DFT results

MoSrPO2 (space group No. 123) by PET-OMAD-S (machine-learned potential) => V/N 15.3 Å^3/atom
Sn2NbSe6 (space group No. 12), under an applied pressure of 0.5 GPa by r2SCAN+D3(BJ) => V/N 24.9 Å^3/atom
InGaAl2Sb4 (space group R3m) by AM05 => V/N 30.8 Å^3/atom
CrAg5 (space group Cmmm) by MACE-MPA-0 (machine-learned potential) => V/N 17.8 Å^3/atom
Zr6FeBi2 (space group P-62m) by MACE-MPA-0 (machine-learned potential) => V/N 22.2 Å^3/atom
Cd2SnS2Se (space group No. 107), +0.75% equibiaxial strain in (110) by DFT (r2SCAN) => V/N 22.9 Å^3/atom
W2MoCo2Ni7 (space group C2/m), -4.5% biaxial strain in the (010) plane by DFT (r2SCAN) => V/N 11.3 Å^3/atom
cadmium diarsenide (space group No. 98), +1.6% equibiaxial strain in (100) by PET-OMAD-S (machine-learned potential) => V/N 25.0 Å^3/atom
Ge2Si11C (space group No. 44) by MACE-MPA-0 (machine-learned potential) => V/N 19.2 Å^3/atom
NiAu7 (space group No. 139) by hybrid DFT (HSE06) => V/N 16.7 Å^3/atom
ZnCu2GeS2Te2 (space group No. 5) by DFT (PBEsol) => V/N 22.1 Å^3/atom
ordered CrTeBr0.5I0.5 (space group No. 25), ferromagnetic configuration by r2SCAN+rVV10 => V/N 28.3 Å^3/atom
ordered Mg0.25Cd0.5Hg0.25Te (space group No. 156), P3m1 ordered phase, 10% dissimilar pairs by BEEF-vdW => V/N 36.9 Å^3/atom
Fe3DyB2 (space group No. 191) by DFT (r2SCAN) (remark: doubtful) => V/N 11.4 Å^3/atom
CdIr4Ca2Si3 (space group No. 115) by DFT (PBEsol) => V/N 17.4 Å^3/atom
Ni3Hf3Ge2Si (space group No. 189), +3.6% equibiaxial strain in (10-10) by DFT (r2SCAN) => V/N 15.4 Å^3/atom
MgCd5Se4Te2 (space group No. 156) by DFT (PBEsol) => V/N 29.8 Å^3/atom
Cu2BeSiS4 (space group No. 40) by DFT-LDA => V/N 15.9 Å^3/atom
Al2Ga3N4P (space group No. 160), under an applied pressure of 9 GPa by DFT (PBEsol) => V/N 11.8 Å^3/atom
NbZrCN (space group No. 123) by PET-OMat-S (machine-learned potential) => V/N 11.8 Å^3/atom
CuInTe2 (space group I-42d), +1% biaxial strain in the (001) plane by DFT (PBEsol) => V/N 29.8 Å^3/atom; vs experiment: unstrained CuInTe2 (I-42d): volume = 29.33 Å³/atom (diffraction)
PtZrTiS6 (space group No. 156), under an applied pressure of 1 GPa by rev-vdW-DF2 => V/N 19.4 Å^3/atom
CdCa (space group No. 62) by DFT-LDA (remark: doubtful: it relaxed to a cell whose proportions differ from the given one's by over 8%) => V/N 26.5 Å^3/atom
TlKC2O6 (space group No. 148) by MACE-MPA-0+D3(BJ) (machine-learned potential) => V/N 14.1 Å^3/atom